Simulation summary

OsO2 (space group P42/mnm), (001) surface, 9.6 Å film | DFT (PBEsol) | work function Φ: 4.2 eV
CuCoCr (space group Imm2) | MACE-MPA-0 (machine-learned potential) (remark: doubtful: it relaxed to a cell whose proportions differ from the given one's by over 8%) | softest optical mode frequency at q = 0 (negative if unstable): 141.9 cm^-1
MoTiS2Se2 (space group P-6m2), neutral S on the Mo site (S_Mo), 24-atom cell, μi = μi(pure element) | DFT-LDA (remark: doubtful: it includes the strain energy of another functional's geometry) | formation energy E_f: 4.3 eV
MoGeSi (110) surface (space group I4mm), film 9.2 angstroms in thickness | DFT (PBE) | work function Φ: 4.2 eV
PdCoFe2 (space group P4/mmm) | EAM (force field) (remark: without LO-TO splitting) | top zone-centre optical mode: 283 cm^-1
HgPdCs2I5Cl (space group Fmm2) | PW91 | conduction-band effective mass: 0.42 m_e
alpha-stannous selenide | HSE06@PBE (remark: doubtful) | theoretical E_gap: 1.2 eV; vs experimental value: band gap = 0.94 eV (orthorhombic Pnma layered, powder, 300 K, diffuse reflectance)
AlCuRu2 (100) surface (space group Pmn21), film 8.6 angstroms in thickness | PW91 (remark: doubtful: it includes the strain energy of another functional's geometry) | γ_surf: 1.5 J/m²
Cd5S2Se2Te (space group I-4m2), (100) surface, 4.3 Å film | DFT (PBEsol) | electron affinity χ: 3.8 eV
Mn5Pt3Ni4 (space group Pm) | DFT (PBEsol) (remark: not the ground state) | theoretical E_gap: 0.0 eV
TiNbBa2O6 (space group P4/mmm), Cs incorporated on the Ba sublattice (Cs_Ba), 1/6 substitution | SevenNet-l3i5 (machine-learned potential) | energy of substitution: 2.6 eV
zinc-blende boron nitride (110) surface, film 14.0 angstroms in thickness | HSE06@PBE | theoretical lowest direct band-gap energy E_dir: 4.527 eV; vs experimental value: BN (hexagonal (layered), P63/mmc): smallest direct gap = 6.42 eV (film, 300 K, photocurrent excitation spectroscopy)
ZnK4P2 (space group R-3m) | HSE06 hybrid DFT | theoretical widest DOS gap near the Fermi level EF: 1.754 eV | theoretical occupied-unoccupied gap: 1.754 eV
ordered Al0.5Ga0.5Te0.5Se0.5, 2D form | DFT (PBE) | mixing energy relative to isostructural Al2TeSe and Ga2TeSe sheets: -12.96 meV per atom
ordered Cd0.5Zn0.5Al2O4 (space group F-43m), neutral Li interstitial (Li_i), 28-atom cell, μi = μi(pure element) | DFT (PBE) | formation energy E_f: 2.1 eV
CuAl2, (110) surface slab, thickness ~8 Å, Sn replacing the outermost Al atoms | DFT (PBEsol) (remark: doubtful) | electronic DOS in a window of about ±0.2 eV centered on the Fermi energy: 0.316 states/eV per atom
Ti3NbHf2C6 (space group C2/m) | DFT (PBEsol) | electronic DOS in a window of about ±0.4 eV centered on the Fermi energy: 0.218 states/eV per atom
TlI (space group Cmcm), sheet, 2 layers | r2SCAN+rVV10 | cleaving energy: 0.4 J/m²
PtPdRb4Cl8 (space group I4/mmm) | DFT (PBEsol) | cell volume per atom: 32 A^3/atom
ordered Hf0.5Ti0.5O2 (space group P21/m), neutral Ti vacancy (V_Ti), supercell of 24 atoms | DFT (PBE) | net magnetic moment of the simulation cell (spin only): 2 Bohr magnetons | maximum atom-resolved spin moment: 0.620 Bohr magnetons
Ga2SeS (space group P3m1), sheet, 2 layers | PBE+D3 | theoretical E_gap: 1.7 eV
Al2InP3 (space group Imm2) | DFT (PBE) | theoretical widest DOS gap near the Fermi level EF: 1.565 eV | theoretical occupied-unoccupied gap: 1.565 eV
tetragonal SiS2 (space group I-42d), (110) surface, 11.4 Å film | HSE06 hybrid DFT | theoretical E_gap: 3.5 eV
SnZrTe4 (space group P2/m) | DFT (PBE) (remark: doubtful: it includes the strain energy of another functional's geometry) | ΔEf: -0.4 eV/atom
PbSnGe2Se2S2 (space group Pm) | DFT-LDA (remark: doubtful: it includes the strain energy of another functional's geometry) | mixing enthalpy with respect to Pm SnPbGe2Se4 and Pm SnPbGe2S4: -10.38 meV per atom
FeNi (100) surface (space group C2/m), film 4.1 angstroms in thickness | DFT (PBE) | work function Φ: 4.7 eV
Mn3CrO8 (space group R-3m), 2D form, 1 monolayer | PBE+D3(BJ) | mean NN distance: 1.916 Å | distance between the outermost atomic planes: 1.923 Å | unit-cell edge length a: 5.757 Å
NiPdGeSi (space group Pmn21) | DFT (PBE) | ΔEf: -0.4 eV/atom
CoTa2 (101) surface (space group I4/mcm), film 9.7 angstroms in thickness | DFT (PBE) | γ_surf: 2.8 J/m²
Ti2CN (10-10) surface (space group R-3m), film 4.3 angstroms in thickness | r2SCAN meta-GGA | work function Φ: 4.0 eV
ordered Ta0.25Nb0.75O2 (100) surface (space group Cmmm), film 3.5 angstroms in thickness | DFT (PBEsol) | electronic DOS in a window of about ±0.2 eV centered on the Fermi energy: 0.657 states/eV per atom
SnSi2Ge3 (space group Imm2), (010) surface, 6.1 Å film, hydrogen-capped | PBE0@PBE | theoretical E_gap: 2.3 eV